DFT results

SnSi3 in C2/m, (110) surface, 3.9 Å film, hydrogen-capped; PBE0@PBE; computed smallest direct gap 4.905 eV
Mg2Cd2CaZnO6 in Cm; DFT (LDA) (remark: doubtful); hole mass (harmonic mean over directions) 2.495 m_e
R8 Si, Sb$_\text{Si}$ (site 2 of 2), 1 in 32; revPBE (remark: doubtful: it includes the strain energy of another functional's geometry); substitution energy 0.96 eV
CoAl2 in P-3m1, (10-10) surface, 9.5 Å film; DFT-PBE; mean distance to the nearest neighbour 2.525 Å; distance between the film's outermost nuclei 9.011 Å; shortest distance between two atoms 2.361 Å
Zr in No. 63; LAK; density of states within about 0.4 eV of the Fermi level 0.839 states/eV per atom
PdBi in No. 194; vdW-DF-cx; density of states within about 0.4 eV of the Fermi level 0.482 states/eV per atom
tetragonal rutile SnO$_2$, (100) slab, 7.2 Å film; DFT-PBE; surface energy 1.08 J/m²
RbAu4In2 in I4/mcm; DFT (r2SCAN); lattice constant a 8.936 Å; lattice constant c 8.319 Å [measured: a = 8.835, c = 8.274 Å (293 K, diffraction)]
MoP in P3m1, neutral Mo vacancy, 36-atom cell; DFT-PBEsol; density of states within about 0.4 eV of the Fermi level 0.400 states/eV per atom
PdPtGeSi in No. 31, (100) slab, 5.4 Å film; DFT-PBE; density of states within about 0.2 eV of the Fermi level 0.477 states/eV per atom
β-NaFeO2-type MgSiN$_2$, (100) slab, 5.3 Å film; PBEsol+D3; ionization potential 4.77 eV
Si$_7$C in No. 215, P$_\text{Si}$ (next to 1 C), 1 in 28; DFT-PBEsol; lattice constant a 5.159 Å; mean distance from the doped site to its nearest neighbour 2.005 Å; change in volume per atom -0.486 %
SnGe in F-43m, (110) surface, 11.0 Å film, hydrogen-capped; DFT (r2SCAN) (remark: doubtful: it includes the strain energy of another functional's geometry); surface energy relative to the bulk and H2 molecules 0.426 J/m²
antifluorite Li$_2$Se, As$_\text{Se}$, 1 in 16; SevenNet-0 (machine-learned potential); substitution energy 1.95 eV
(11-20)-oriented ordered In<sub>0.5</sub>Ga<sub>0.25</sub>Al<sub>0.25</sub>P surface in P3m1, 10.1 Å film; DFT-PBE; ionization potential 5.41 eV
TiPdAlAs in Pmn21, (100) surface, 9.0 Å film; DFT-PBE; work function 4.15 eV
ilmenite-type ZnGeO$_3$, (11$\bar{2}$0) slab, 5.0 Å film; HSE06@PBE; ionization potential 8.46 eV
Hf$_2$N$_2$S in No. 71, neutral N$_\text{i}$, 25-atom cell; PBE0@PBE; computed gap between filled and empty levels 1.990 eV; net spin moment of the cell 1 μB; largest spin moment on one atom 0.178 μB
WNb in No. 67, (100) slab, 9.7 Å film; MACE-MPA-0 (machine-learned potential); surface energy 2.99 J/m²
Ga2AlAs2P in I-4m2, neutral As-on-Al antisite, 30-atom cell; DFT-PBEsol; computed widest gap near the Fermi level 0.509 eV; computed gap between filled and empty levels 0.509 eV
MgGeO$_3$ in No. 12, (100) slab, 21.3 Å film; DFT-PBEsol; mean distance to the nearest neighbour 1.874 Å; distance between the film's outermost nuclei 20.23 Å; shortest distance between two atoms 1.756 Å
FeCo in No. 166; DFT (r2SCAN); density of states within about 0.4 eV of the Fermi level 0.746 states/eV per atom; spin polarisation near the Fermi level -66.69 %; largest spin moment on one atom 2.913 μB [measured: FeCo (CuZn type, Pm-3m): ordered moment = 3 μB (for Fe, ordered state)]
Zn$_2$MgS$_3$ in No. 156, neutral Zn$_\text{Mg}$, 24-atom cell; DFT-PBEsol; mean outward shift of the defect site's first shell of neighbours -0.080 Å; largest shift of a host atom 0.105 Å
Co$_2$MoB$_4$ in No. 71; DFT-PBE; density of states within about 0.2 eV of the Fermi level 0.276 states/eV per atom
Ta$_3$Hf$_2$ in No. 12, (110) slab, 8.8 Å film; MS2 (remark: doubtful: it includes the strain energy of another functional's geometry); surface energy 2.63 J/m²
orthorhombic ZnSiN2 in Pna21, (100) surface, 7.9 Å film; DFT (LDA); electron affinity 3.49 eV
Li3Ga2AlO6 in C2/m, (100) surface, 12.9 Å film; MACE-MPA-0 (machine-learned potential); surface energy 1.47 J/m²
CrNaF$_4$ in No. 10; HSEsol; computed band gap 4.81 eV
TiSiC$_2$ in No. 115; DFT-PBEsol; volume 11.6 Å³ per atom
orthorhombic Ca$_2$Si, neutral V$_\text{Ca}$ (3-fold site), 24-atom cell; r2SCAN+D3(BJ) (remark: doubtful: the moment doesn't fit the electron count, so bands are partly filled on this k-mesh); net spin moment of the cell 1.778 μB; largest spin moment on one atom 0.249 μB
BiInAg in No. 44, (010) slab, 4.2 Å film; DFT (r2SCAN); density of states within about 0.2 eV of the Fermi level 0.733 states/eV per atom
Sr$_2$LiGe$_3$ in No. 58, neutral V$_\text{Sr}$ (11-fold site), 48-atom cell; DFT-PBEsol; mean outward shift of the defect site's first shell of neighbours -0.070 Å; largest shift of a host atom 0.160 Å